Computed values

| formula | symmetry | system | method | formation energy [eV per atom] | measured |
|---|---|---|---|---|---|
| Fe3Al2Si4 | Cmcm | - | rev-vdW-DF2 | -0.43 | - |
| ZnMn2As2 | P-3m1 | - | AM05 | 0.10 | - |
| gamma-AlLiO2 | - | - | HSEsol | -2.88 | formation enthalpy = -1190 kJ/mol (298 K, Kubaschewski's thermochemical tables) |
| alpha-BeH2 | - | - | BEEF-vdW, with its ensemble's spread | -0.05 | BeH2 (phase not stated): formation enthalpy = -19.3 kJ/mol |
| Rb2TeI6 | Fm-3m | - | revPBE+D3 | -0.79 | - |
| A15 GaMo3 | Pm-3n | based on the r2SCAN crystal structure | RPA | -0.19 | formation enthalpy = -66.4 kJ/mol (powder, high-temperature direct synthesis calorimetry) |
| M'-YTaO4 | P2/c | - | r2SCAN+D4 | -3.61 | formation enthalpy = -2067 kJ/mol (M' monoclinic, powder, 298 K, oxide melt solution calorimetry with literature oxide enthalpies) |
| NiCO3 | R-3c | - | LDA | -1.35 | formation enthalpy = -685.5 kJ/mol (298 K) |
| CsCl-type PdSc | - | - | PBEsol | -0.90 | formation enthalpy = -178.6 kJ/mol (powder, direct synthesis calorimetry) |
| chalcopyrite MgSiP2 | - | - | RPBE | -0.43 | - |
| Th3N4 | R-3m | - | PET-MAD (a learned potential that was trained on r2SCAN), at its own relaxed structure and not DFT's | -1.84 | formation enthalpy = -1290 kJ/mol (298 K) |
| Gd2Ba3P4S16 | Pbcn | - | BEEF-vdW | -1.24 | - |
| alpha-BeSO4 | - | - | PET-OMat (a learned potential that was trained on PBE), at its own relaxed structure and not DFT's | -1.84 | formation enthalpy = -288.05 kcal/mol (α, 298 K) |
| AlNb2C MAX phase | P6_3/mmc | - | LAK | -0.58 | - |
| zhangpeishanite (BaClF) | - | - | HSE06 | -3.46 | - |
| Ta3N5 | Cmcm | - | B3LYP | -1.21 | formation enthalpy = -1.101 eV/atom (powder, high-temperature oxide melt drop solution calorimetry) |